How well do first-principles methods describe AgC6F5 (Cmcm)?

### Volume
| source | value | notes |
|---|---|---|
| PET-MAD-S 1.6+D3(BJ) (machine-learned potential) | 12.77 Å³/atom | calculated |
| HSE06+D3 | 13.43 Å³/atom | calculated |
| r2SCAN+D3(BJ) | 12.53 Å³/atom | calculated |
| rev-vdW-DF2 | 12.93 Å³/atom | calculated |
| r2SCAN+rVV10 | 12.54 Å³/atom | calculated |
| lab | 13.15 Å³/atom | 173 K, diffraction |